{"formula": "MgCr₂O₄ (magnesium chromite)", "sg": "I4₁/amd", "xc": "DFT-r2SCAN", "volume [Å³ per atom]": 10, "observed": "volume = 10.31 Å³/atom (diffraction)"}
{"formula": "Cr1 Fe1 P2 Pd2", "sg": "P6̄2m", "xc": "PET-OMat-S (machine-learned potential)", "volume [Å³ per atom]": 14}
{"formula": "MnGaNbO5", "sg": "C2/c", "xc": "DFT-r2SCAN", "largest spin moment on one atom [μB]": 4.560}
{"formula": "rutile NbO2", "sg": "P42/mnm", "xc": "DFT-PBE", "volume [Å³ per atom]": 12, "observed": "NbO2 (I41/a): volume = 11.72 Å³/atom (diffraction)"}
{"formula": "WMoS2Se2", "sg": "P-6m2", "xc": "PBE+D3(BJ)", "computed smallest direct gap [eV]": 0.696, "observed": "WMoS2Se2 (alloy, P63/mmc): optical gap = 1.74 eV (nanostructure, UV-Vis absorbance)"}
{"formula": "YCI", "case": "sheet, -1.2% biaxial strain in its plane", "xc": "rSCAN", "density of states within about 0.2 eV of the Fermi level [states/eV per atom]": 0.311}
{"formula": "39R-carborundum", "case": "(112̄0)-plane biaxial strain: +3%", "xc": "DFT-PBEsol", "energy relative to the unstrained cell [meV/atom]": 30.08, "mean in-plane stress, positive in tension [GPa]": 15.14}
{"formula": "Hf1 Si2 Ti1", "sg": "Cmmm", "xc": "RPBE", "remark": "doubtful: it includes the strain energy of another functional's geometry", "energy of formation [eV per atom]": -0.4}
{"formula": "Hf2 Mg1 O5", "sg": "Cmcm", "xc": "HSE06@PBE", "computed band gap [eV]": 6.6}
{"formula": "FeTaO₄ (iron orthotantalate)", "sg": "Cmm2", "xc": "LDA+U", "remark": "not the ground state", "net moment [μB per atom]": 0.8}
{"formula": "ZnSc₂O₄ spinel", "xc": "DFT-PBEsol", "bulk modulus [GPa]": 162}
{"formula": "S3 Se1 Sn2", "sg": "P3m1", "case": "(0001)-plane biaxial strain: +0.5%", "xc": "PBE+D3(BJ)", "hole mass (harmonic mean over directions) [m_e]": 0.661, "energy relative to the unstrained cell [meV/atom]": 0.439, "mean in-plane stress, positive in tension [GPa]": 0.705}
{"formula": "Al2 N5 Sc2 Y1", "sg": "R3m", "case": "(0001)-plane biaxial strain: -3%", "xc": "PET-MAD-S 1.6+D3(BJ) (machine-learned potential)", "volume [Å³ per atom]": 10}
{"formula": "Pb2 Se4 Si1", "sg": "P2₁/c", "case": "+1% [001] uniaxial strain", "xc": "DFT-r2SCAN", "lattice constant a [Å]": 8.657, "lattice constant b [Å]": 7.286, "lattice constant c [Å]": 13.97, "density [g/cm³]": 6.006, "mean distance to the nearest neighbour [Å]": 2.460, "shortest distance from Se to its first shell of neighbours [Å]": 2.273, "observed": "Pb2 Se4 Si1 (P21/c): a = 8.567, b = 7.074, c = 13.616 Å (diffraction, on the paper's own axes)"}
{"formula": "Ge1 O3 Zr1", "sg": "I4/m", "case": "at 0.5 GPa", "xc": "DFT-PBE", "volume [Å³ per atom]": 17}
{"formula": "Co2InVO6", "sg": "Cmcm", "xc": "DFT-r2SCAN", "net moment [μB per atom]": 0.0}
{"formula": "GaSe (gallium monoselenide)", "case": "freestanding sheet, strained +2.25% along both in-plane axes", "xc": "SCAN", "ionization potential [eV]": 5.9}
{"formula": "BaSrZr2O6", "sg": "P4/mmm", "case": "-4.5% biaxial strain in the (001) plane", "xc": "DFT-PBE", "computed smallest direct gap [eV]": 3.362}
{"formula": "Ir3 La1 Si2", "sg": "P6/mmm", "xc": "DFT-PBEsol", "lowest optical phonon at the zone centre (negative if imaginary) [cm⁻¹]": 69.15}
{"formula": "hexagonal lanthanum tribromide", "sg": "P6₃/m", "xc": "DFT-PBE", "static permittivity": 11}
{"formula": "N2 O1 Ti2", "sg": "Cmc2₁", "xc": "SevenNet-0 (machine-learned potential)", "shear modulus (Hill average) [GPa]": 24.05, "Young's modulus (Hill average) [GPa]": 60.87, "Poisson's ratio (Hill average)": 0.266, "longitudinal speed of sound in a polycrystal [km/s]": 5.174, "transverse speed of sound in a polycrystal [km/s]": 2.923, "elastic Debye temperature [K]": 380.3}
{"formula": "BaPbTi2O6", "sg": "P4/mmm", "case": "at 15 GPa", "xc": "DFT-PBEsol", "volume [Å³ per atom]": 11}
{"formula": "AlTaO₄ (aluminum orthotantalate)", "sg": "P4̄m2", "case": "at 4.5 GPa", "xc": "DFT-PBEsol", "lattice constant a [Å]": 3.369, "lattice constant c [Å]": 5.050, "density [g/cm³]": 7.878, "mean distance to the nearest neighbour [Å]": 1.905, "observed": "AlTaO4 (alumotantite, Pbcn) at ambient pressure: density = 7.47 g/cm³"}
{"formula": "N3 Nb1 Ta2", "sg": "Cm", "xc": "DFT-PBE", "volume [Å³ per atom]": 11}
{"formula": "Hf1 O4 Sn1", "sg": "Cmmm", "case": "under uniaxial strain of +2.4% in the [100] direction, other dimensions fixed", "xc": "PET-OMAD-S (machine-learned potential)", "lowest optical phonon at the zone centre (negative if imaginary) [cm⁻¹]": 74.56}
{"formula": "CoSe (cobalt monoselenide)", "sg": "Cmcm", "case": "(001)-plane biaxial strain: +1%", "xc": "DFT-PBE", "lattice constant a [Å]": 3.663, "lattice constant b [Å]": 6.337, "lattice constant c [Å]": 5.185, "density [g/cm³]": 7.612, "mean distance to the nearest neighbour [Å]": 2.475, "shortest distance from Se to its first shell of neighbours [Å]": 2.475, "observed": "unstrained CoSe (P63/mmc): density = 7.65 g/cm³ (288 to 298 K)"}
{"formula": "O8 Si1 Sn1 Zn4", "sg": "F4̄3m", "xc": "DFT-r2SCAN", "energy of formation [eV per atom]": -1.9}
{"formula": "BiSbSeTe2", "case": "sheet, +1% biaxial strain in its plane", "xc": "PET-OMAD-S (machine-learned potential)", "remark": "without LO-TO splitting", "top optical phonon [cm⁻¹]": 178}
{"formula": "Ga6 N8 Si1 Zn1", "sg": "P4̄2m", "xc": "mBJ", "computed smallest direct gap [eV]": 2.704}
{"formula": "Pd3 Pt3 Si2", "sg": "Pmmm", "xc": "MACE-MPA-0 (machine-learned potential)", "energy of formation [eV per atom]": -0.4}
{"formula": "C1 Si7", "sg": "Cm", "case": "+1.5% biaxial strain in (001), no Poisson relaxation", "xc": "GFN1-xTB (tight binding)", "energy relative to the unstrained cell [meV/atom]": 5.681, "mean in-plane stress, positive in tension [GPa]": 3.058}
{"formula": "Ba2 O6 Sn1 Ti1", "sg": "P4/mmm", "case": "(001)-plane biaxial strain: -1.6%", "xc": "DFT-r2SCAN", "computed band gap [eV]": 3.3}